Simulation summary

Within HSE06, Sr2HgF6 [I4/mmm] is found to have a theoretical lowest direct bandgap of 4.70 eV. K2S3O10 [C2] was studied in HSE06, where its theoretical lowest direct bandgap equals 7.24 eV. Fe3Se4 (triiron tetraselenide) [P-42m] was studied in HSE06, where its theoretical lowest direct bandgap equals 1.87 eV. In the lab, PdSeS (alloy, Pbca) shows a band gap of 0.65 eV. PdSeS [P21/c] was studied in HSE06, where its theoretical lowest direct bandgap equals 1.47 eV. Experiment gives Cu2SiS3 (Cc) a band gap of 2.56 eV (powder). monoclinic Cu2SiS3 [Cc] was studied in r²SCAN+rVV10, where its theoretical lowest direct bandgap equals 1.65 eV. Tl2PbTeBr2 [P3m1] was studied in HSE06, where its theoretical lowest direct bandgap equals 1.55 eV. Na2MgSi5O12 [C2] was studied in HSE06, where its theoretical lowest direct bandgap equals 6.95 eV. Within r²SCAN+rVV10, La6PtI10 [P-1] is found to have a theoretical lowest direct bandgap of 0.35 eV. Within r2SCAN, SrSiO3 (strontium metasilicate) [P212121] is found to have a theoretical lowest direct bandgap of 5.57 eV. Cs2AgAuBr6 [I4/mmm] was studied in HSE06, where its theoretical lowest direct bandgap equals 0.90 eV. Within r2SCAN, NaReO4 (sodium rhenate(VII)) [F-43m] is found to have a theoretical lowest direct bandgap of 5.20 eV. Within PBE, RbWF7 [R3] is found to have a theoretical lowest direct bandgap of 4.33 eV. Measurements on NaBeAs (Ni2In type, P63/mmc) find a density of 3.16 g/cm³ (directly measured density). NaBeAs [Pnma] was studied in HSEsol, where its theoretical lowest direct bandgap equals 2.16 eV, its crystal density equals 3.74 g/cc and its ΔE vs. competing phases equals 89 meV atom⁻¹. HgB2O3F2 [Cmc21] was studied in r²SCAN+rVV10, where its theoretical lowest direct bandgap equals 2.89 eV. Within r2SCAN, MnVS2 [R-3m] is found to have a theoretical lowest direct bandgap of 0.37 eV. Within HSE06, KBa2InS4 [Ama2] is found to have a theoretical lowest direct bandgap of 3.58 eV. Within HSE06, SbI3Br2Cl6 [P-1] is found to have a theoretical lowest direct bandgap of 1.84 eV. ordered K0.5Li0.5Si [C2/c] was studied in HSE06, where its theoretical lowest direct bandgap equals 1.34 eV. K2CaNiF6 [Fm-3m] was studied in HSE06, where its theoretical lowest direct bandgap equals 6.73 eV. CsPb2BrF4 [P4/mmm] was studied in HSE06, where its theoretical lowest direct bandgap equals 3.98 eV. Experiment gives ThGeO4 (I41/a) a density of 8.05 g/cm³ (scheelite (α), X-ray density). Within HSE06, ThGeO4 (thorium orthogermanate) [I41/a] is found to have a theoretical lowest direct bandgap of 6.13 eV, a crystal density of 8.05 g/cc and a ΔE vs. competing phases of 18 meV atom⁻¹. Within r²SCAN+rVV10, Rb2Pd3Se4 [Fddd] is found to have a theoretical lowest direct bandgap of 1.16 eV. Within HSE06, AgAuSe [Pbcm] is found to have a theoretical lowest direct bandgap of 1.55 eV. CsHgSeF [C2/m] was studied in HSE06, where its theoretical lowest direct bandgap equals 3.25 eV, its crystal density equals 4.90 g/cc and its ΔE vs. competing phases equals 74 meV atom⁻¹.